Calculated properties

DFT-LDA predicts that ZnGa₂ (space group P4/mmm, #123) has a cell volume per atom of 16.5 Å^3/atom.
r2SCAN+D3(BJ) gives Tl₂SbBi (space group P4/mmm, #123) (at 6 GPa) (remark: without LO-TO splitting) a maximum zone-center phonon frequency (no LO-TO splitting) of 92 cm^-1.
DFT (PBEsol) predicts that Y₃Ga₈ (space group Immm, #71) (at the lattice parameters of Ca₃Ga₈) has an average DOS within approximately ±0.4 eV of the Fermi level of 0.325 states/eV per atom.
DFT (PBEsol) predicts that PdNi (space group P-6m2) (+2.25% biaxial strain in the (10-10) plane) has an average DOS within approximately ±0.2 eV of the Fermi level of 1.976 states/eV per atom, a mean carrier speed at the Fermi energy of 2.190 10⁵ m/s, a DOS spin polarization near E_F of -80.03 %, a largest local spin magnetic moment μ_spin of 0.850 Bohr magnetons, an energy difference ΔE with respect to the unstrained lattice of 11.30 meV per atom and a mean in-plane normal stress in the tension-positive convention of 6.151 GPa.
rev-vdW-DF2 gives ordered W₀.₅Mo₀.₅Se₁.₅Te₀.₅ (space group P3m1, #156) (uniaxially strained by -0.75% along [11-20]) a cell volume per atom of 21.6 Å^3/atom.
hybrid DFT (HSE06) gives NbP (space group I4₁md, #109) (uniaxially strained by +1.5% along [001]) (remark: doubtful: the step to a band edge, which was taken from another method's bands, may not hold here) a calculated E_g of 0.00 eV. Experiment gives unstrained NbP (I41md) a band gap of 0 eV (a metal, no gap).
DFT (r2SCAN) predicts that Sn4C3Ge (space group P-43m) has a ΔE_f of 0.76 eV per atom.
PET-OMat-S (machine-learned potential) gives Fe₄Pd (space group I4/mmm, #139) (remark: without LO-TO splitting) a maximum zone-center phonon frequency (no LO-TO splitting) of 274 cm^-1.
DFT (r2SCAN) predicts that Rh₂Sn (space group Pnma, #62) has an average DOS within approximately ±0.4 eV of the Fermi level of 0.693 states/eV per atom.
DFT (PBEsol) predicts that an atomically thin sheet of ZnGeSe₂ has a ΔE_f of -0.28 eV per atom.
DFT (PBEsol) gives RbBr (space group F-43m) an orientationally averaged electronic relative permittivity ε_r,∞ of 2.054, a long-wavelength index of refraction (isotropic average) of 1.433 and a signed birefringence (n_ε − n_ω) of 0.000. In experiments on RbBr (Fm-3m), the electronic permittivity is 2.34 (square of refractive index) and the refractive index is 1.553 (single crystal, at 589 nm, 298 K).
PET-OMat-S (machine-learned potential) predicts that ZrNiSi₂ (space group Pmn2₁, #31) has a cell volume per atom of 14.5 Å^3/atom.